DFT results

Calculations on Sc4YAlN6 in C2 with PET-OMAD-S (machine-learned potential) yield a GH of 138.9 GPa and an E_Hill of 337.5 GPa.
With PBEsol, we obtain for ordered Cd0.5Zn0.5S0.5Se0.5 in Pmc2_1, no. 26 ([010] axis strained uniaxially by -1.2%) (remark: doubtful) an average high-frequency dielectric constant of 6.931 and an orientationally averaged refractive index in the long-wavelength limit of 2.633.
With MACE-MPA-0 (machine-learned potential), we obtain for NaBiRu2O6 in P4/mmm a B0 of 162 GPa.
With WC, we obtain for hcp Co in P63/mmc a volume per atom of 10 Å^3/atom. Measurements on Co (P63/mmc) find a volume of 11.08 Å³/atom (diffraction).
Calculations on CrSiTe3 (chromium silicon telluride) in R-3, no. 148 with TASK yield a net magnetization of 0.6 Bohr magnetons per atom. When it is measured, the saturation moment per atom is 0.6 μB (layered van der Waals honeycomb, single crystal, 2 K, isothermal magnetization).
Calculations on ScIn3B3 in R3m, no. 160 (+3% (0001) biaxial strain) with PBEsol yield a unit-cell edge length a of 8.889 Å, a cell length c of 6.450 Å, a density ρ of 4.761 g/cm3, an average nearest-neighbor distance of 2.044 Å, a smallest first-neighbour distance of indium of 2.275 Å and a longest In–neighbour distance in the first coordination sphere of 2.460 Å.
With PBEsol, we obtain for HfTaAl3C4 in P-6m2, no. 187 ([1-100] axis strained uniaxially by +0.8%) a unit-cell edge length a of 3.310 Å, a cell length c of 21.64 Å, a density ρ of 7.943 g/cm3, an average nearest-neighbor distance of 2.069 Å, a smallest first-neighbour distance of tantalum of 2.225 Å and a longest Ta–neighbour distance in the first coordination sphere of 2.423 Å.
With r2SCAN, we obtain for cinnabar mercury telluride a cell length c of 10.39 Å, a density ρ of 8.323 g/cm3 and an average nearest-neighbor distance of 2.716 Å. Experiment gives HgTe (coloradoite, F-43m) a density of 8.0855 g/cm³ (X-ray).
Calculations on L11 NiCu with LDA (remark: doubtful) yield a net magnetization of 0.0 Bohr magnetons per atom.
Calculations on V2WNb2C5 in R-3m, no. 166 (-1% (0001) biaxial strain) with PBEsol yield a density of electronic states g(E) within roughly 0.2 eV on either side of the Fermi level of 0.502 states/eV per atom, a strain energy per atom of 3.506 meV per atom and a direction-averaged in-plane stress σip (positive for tension) of -5.593 GPa.
With PBEsol, we obtain for AuSb2 in Fm-3m (remark: doubtful) a density ρ of 9.421 g/cm3. When AuSb2 (aurostibite, Pa-3) is measured, the density is 9.91 g/cm³ (from X-ray cell).
Calculations on AlB2N3 in C2/m, no. 12 with rev-vdW-DF2 yield a volume per atom of 10 Å^3/atom.